wurtzite BAs | DFT (PBEsol) | Tr(κ_L)/3 at room temperature 927.6 W m⁻¹ K⁻¹ | 300 K lattice thermal conductivity (LTC) transverse to the c axis 989.8 W m⁻¹ K⁻¹ | κ_ph ∥ c at room temperature 803.4 W m⁻¹ K⁻¹ | average κ_L at room temperature (isotopically pure) 1052 W m⁻¹ K⁻¹; vs observed: BAs (F-43m): thermal conductivity = 1160 W/(m K) (295 K, time-domain thermoreflectance); BAs (cubic, F-43m): thermal conductivity = 1300 W/(m K); BAs (zincblende, F-43m): thermal conductivity = 1160 W/(m K) (single crystal, 298 K, natural boron, highest of many spots, time-domain thermoreflectance)
wurtzite InAs | PET-OMAD-S (machine-learned potential) | Tr(κ_L)/3 at room temperature 18.41 W m⁻¹ K⁻¹ | 300 K lattice thermal conductivity (LTC) transverse to the c axis 17.61 W m⁻¹ K⁻¹ | κ_ph ∥ c at room temperature 20.00 W m⁻¹ K⁻¹ | average κ_L at room temperature (isotopically pure) 18.43 W m⁻¹ K⁻¹; vs observed: InAs (P63mc): thermal conductivity = 14 W/(m K) (nanostructure, 70 nm, along c, 295 K, 3-omega on suspended single nanowires)
Bi2O2Se (space group I4/mmm), -1.5% biaxial strain in the (110) plane | PET-MAD-S 1.6 (machine-learned potential) | Tr(κ_L)/3 at room temperature 2.838 W m⁻¹ K⁻¹ | 300 K lattice thermal conductivity (LTC) transverse to the c axis 3.404 W m⁻¹ K⁻¹ | κ_ph ∥ c at room temperature 1.705 W m⁻¹ K⁻¹ | average κ_L at room temperature (isotopically pure) 2.859 W m⁻¹ K⁻¹; vs observed: unstrained Bi2O2Se (I4/mmm): thermal conductivity = 1 W/(m K) (polycrystal, 295 K, measured total); unstrained Bi2O2Se (I4/mmm): thermal conductivity = 1.74 W/(m K) (single crystal, in the basal plane, 300 K, frequency-domain thermoreflectance), thermal conductivity = 0.92 W/(m K) (single crystal, along c, 300 K, frequency-domain thermoreflectance)
BeCN2 (space group I-4m2), +2% uniaxial strain along [001] | DFT (PBEsol) (remark: doubtful) | Tr(κ_L)/3 at room temperature 65.43 W m⁻¹ K⁻¹ | κ_ph ∥ c at room temperature 61.34 W m⁻¹ K⁻¹ | average κ_L at room temperature (isotopically pure) 65.60 W m⁻¹ K⁻¹
trigonal ZrHf₂S₆ (space group P-31m) | PET-OMAD-S+D3(BJ) (machine-learned potential) | Tr(κ_L)/3 at room temperature 7.292 W m⁻¹ K⁻¹ | 300 K lattice thermal conductivity (LTC) transverse to the c axis 9.452 W m⁻¹ K⁻¹ | κ_ph ∥ c at room temperature 2.974 W m⁻¹ K⁻¹ | average κ_L at room temperature (isotopically pure) 7.355 W m⁻¹ K⁻¹
SrTa2O6 (space group P-31m) | PET-OMat-S (machine-learned potential) | Tr(κ_L)/3 at room temperature 4.097 W m⁻¹ K⁻¹ | 300 K lattice thermal conductivity (LTC) transverse to the c axis 4.869 W m⁻¹ K⁻¹ | κ_ph ∥ c at room temperature 2.554 W m⁻¹ K⁻¹ | average κ_L at room temperature (isotopically pure) 4.101 W m⁻¹ K⁻¹
tetragonal Al₃PSb₂ (space group I-4m2) | PET-OMat-S (machine-learned potential) | Tr(κ_L)/3 at room temperature 22.70 W m⁻¹ K⁻¹ | 300 K lattice thermal conductivity (LTC) transverse to the c axis 25.43 W m⁻¹ K⁻¹ | average κ_L at room temperature (isotopically pure) 23.06 W m⁻¹ K⁻¹
orthorhombic AlGaP₂ (space group Pmc2₁) | PET-MAD-S 1.6+D3(BJ) (machine-learned potential) | Tr(κ_L)/3 at room temperature 46.44 W m⁻¹ K⁻¹ | average κ_L at room temperature (isotopically pure) 47.65 W m⁻¹ K⁻¹
tetragonal Zn₂Mg₅O₇ (space group I4/mmm), at 2.5 GPa | PET-MAD-S 1.6+D3(BJ) (machine-learned potential) | Tr(κ_L)/3 at room temperature 21.95 W m⁻¹ K⁻¹ | 300 K lattice thermal conductivity (LTC) transverse to the c axis 25.77 W m⁻¹ K⁻¹ | average κ_L at room temperature (isotopically pure) 22.91 W m⁻¹ K⁻¹
orthorhombic Al₂PSb (space group Pmc2₁) | PET-OMat-S+D3(BJ) (machine-learned potential) | Tr(κ_L)/3 at room temperature 24.41 W m⁻¹ K⁻¹ | average κ_L at room temperature (isotopically pure) 24.73 W m⁻¹ K⁻¹
tetragonal PbTiO3 (space group P4mm), +1% biaxial strain in the (110) plane | DFT (PBEsol) (remark: doubtful) | Tr(κ_L)/3 at room temperature 4.672 W m⁻¹ K⁻¹ | κ_ph ∥ c at room temperature 3.371 W m⁻¹ K⁻¹ | average κ_L at room temperature (isotopically pure) 4.681 W m⁻¹ K⁻¹; vs observed: unstrained PbTiO3 (P4mm): thermal conductivity = 2 W/(m K) (single crystal)
3C-AlN, at 6 GPa | PET-MAD-S 1.6 (machine-learned potential) | Tr(κ_L)/3 at room temperature 346.2 W m⁻¹ K⁻¹ | average κ_L at room temperature (isotopically pure) 346.8 W m⁻¹ K⁻¹; vs observed: AlN (phase not stated) at ambient pressure: thermal conductivity = 185 W/(m K) (ceramic, sintered with 5% YF3, yttrium aluminate second phase)